hybrid DFT (HSE06) predicts that a (110)-oriented half-Heusler GeIrTa surface (8.4 Å film) has a calculated electronic band gap of 0.18 eV. In experiments on bulk GeIrTa (cubic half-Heusler (LiAlSi-type), F-43m), the band gap is 1.64 eV (ceramic, 300 K, UV-vis diffuse reflectance).